Simulation summary

Calculations on Li2CsCl3 in P-4m2 with hybrid DFT (HSE06) yield a compression modulus of 21 GPa. Calculations on Mo3Pd5 in Pmm2 with PET-OMat-S (machine-learned potential) yield a compression modulus of 186 GPa. Calculations on GaNiSc2O6 in R3 with CHGNet 0.3.0 (machine-learned potential) yield a compression modulus of 96 GPa. With PET-MAD-S 1.6 (machine-learned potential), we obtain for wurtzite mercury telluride in P63mc a compression modulus of 39 GPa. Measurements on HgTe (F-43m) find a bulk modulus of 47.59 GPa. Calculations on SnNaScS4 in Imma with DFT (PBEsol) yield a compression modulus of 54 GPa. With PET-OMat-S (machine-learned potential), we obtain for Na2ZnSnTe4 in I-4 a compression modulus of 20 GPa. With hybrid DFT (HSE06), we obtain for ScCrC2 in P4/nmm a compression modulus of 217 GPa. With DFT (r2SCAN), we obtain for TlSe-type thallium indium disulfide a compression modulus of 31 GPa. Calculations on PdCoRuV in Pmmm with PET-OMat-S (machine-learned potential) yield a compression modulus of 211 GPa. With MACE-MPA-0 (machine-learned potential), we obtain for SnPb4S3Se2 in I4/mmm a compression modulus of 47 GPa. Calculations on zinc cyanamide in P63/mmc with PET-OMat-S (machine-learned potential) yield a compression modulus of 100 GPa. With DFT (r2SCAN), we obtain for YMgNO in Pca21 a compression modulus of 126 GPa. With SevenNet-l3i5+D3(BJ) (machine-learned potential), we obtain for Ca6SO2F6 in P-31m a compression modulus of 74 GPa. With DFT (PBEsol), we obtain for RhTi3 in Cmcm a compression modulus of 157 GPa. With MACE-MPA-0 (machine-learned potential), we obtain for ZrAl2PbO6 in P4/mmm a compression modulus of 171 GPa. With DFT (PBEsol), we obtain for RhMnZrGe in F-43m (fixed TiMnRhGe cell) a compression modulus of 322 GPa. Calculations on CrBaLi2O4 in I-42m (fixed Li2SrCrO4 cell) with DFT (PBEsol) yield a compression modulus of 129 GPa. Calculations on ditungsten nitride in P-31m with MACE-MPA-0 (machine-learned potential) yield a compression modulus of 281 GPa. With PET-MAD-S 1.6 (machine-learned potential), we obtain for HgPb4S5 in I4/mmm a compression modulus of 37 GPa. With DFT (LDA), we obtain for Na2BeGeSb2 in P3m1 a compression modulus of 36 GPa. With GAM, we obtain for IrTi3 in P4/mmm a compression modulus of 156 GPa. Calculations on hexagonal cadmium telluride with optB88-vdW yield a compression modulus of 37 GPa. Measurements on CdTe (zincblende, F-43m) find a bulk modulus of 42 GPa (powder, high-pressure XRD). With DFT (PBEsol), we obtain for Mg2AgAlTe4 in I-42m a compression modulus of 42 GPa. With DFT (PBEsol), we obtain for MgLi2I4 in Cmmm a compression modulus of 18 GPa. With PET-OMat-S (machine-learned potential), we obtain for V5NbC2As2 in Amm2 a compression modulus of 181 GPa. Calculations on tetragonal TiSnO3 in P4mm with SevenNet-l3i5+D3(BJ) (machine-learned potential) yield a compression modulus of 68 GPa. As measured, TiSnO3 (R-3) has a bulk modulus of 23 GPa (synchrotron powder diffraction in a diamond anvil cell to 19 GPa). With r²SCAN+rVV10, we obtain for PbFBr in P4/nmm a compression modulus of 49 GPa. With rVV10, we obtain for Ba4PdCuZn2 in P-6m2 a compression modulus of 18 GPa. Calculations on C18H14N2O2Te2 in P21/c with r²SCAN+D3(BJ) yield a compression modulus of 14 GPa. With DFT (LDA), we obtain for Al2SrP2 in P63/mmc a compression modulus of 69 GPa. Calculations on SnInAg in F-43m with DFT (PBEsol) yield a compression modulus of 64 GPa. Calculations on W2LaSiGeC in P4mm (fixed LaCr2SiGeC cell) with DFT (r2SCAN) yield a compression modulus of 247 GPa.